Computed values

With r2SCAN+rVV10, we obtain for C14H36Cd2Cl8N6 (space group P-1) a cell volume per atom of 10.7 Å3/atom. Calculations on BaSrCu2S2F2 (space group P4mm) with r2SCAN yield a cell volume per atom of 17.9 Å3/atom. With r2SCAN, we obtain for CaNiGe2Si (space group I4mm) a cell volume per atom of 17.4 Å3/atom. With r2SCAN, we obtain for Sc11Ge10 (space group I4/mmm) a cell volume per atom of 19.2 Å3/atom. With r2SCAN+rVV10, we obtain for Eu(NH3)2(BH4)2 (space group Pbcn) a cell volume per atom of 8.8 Å3/atom. With r2SCAN, we obtain for NaTi2SbO6 (space group P4mm) a cell volume per atom of 12.8 Å3/atom. With r2SCAN+rVV10, we obtain for Tl5TaSe6 (space group C2/m) a cell volume per atom of 27.4 Å3/atom. Calculations on Fe2Pt5Ge (space group Pbam) with r2SCAN yield a cell volume per atom of 14.6 Å3/atom. With r2SCAN, we obtain for Pd3AuSn (space group Cmcm) a cell volume per atom of 16.9 Å3/atom. With r2SCAN, we obtain for ordered In0.75Ga0.25Sn (space group P4/mmm) a cell volume per atom of 25.8 Å3/atom. With r2SCAN+U, we obtain for Ca2MnAlO6 (space group P21/c) a cell volume per atom of 10.3 Å3/atom. With r2SCAN, we obtain for ScZrGa4 (space group Immm) a cell volume per atom of 17.4 Å3/atom. Calculations on Cs3Sb2I9 (caesium antimony iodide) (space group P-3m1) with r2SCAN+rVV10 yield a cell volume per atom of 45.1 Å3/atom. Experiment gives it a volume of 45.73 Å³/atom (diffraction). With r2SCAN, we obtain for Sr4Pd3Ag (space group Pmm2) a cell volume per atom of 28.2 Å3/atom. Calculations on RbLi2AsI6 (space group R-3) with r2SCAN+rVV10 yield a cell volume per atom of 39.1 Å3/atom. Calculations on NaLiMoF6 (space group C2/c) with r2SCAN+U yield a cell volume per atom of 12.8 Å3/atom.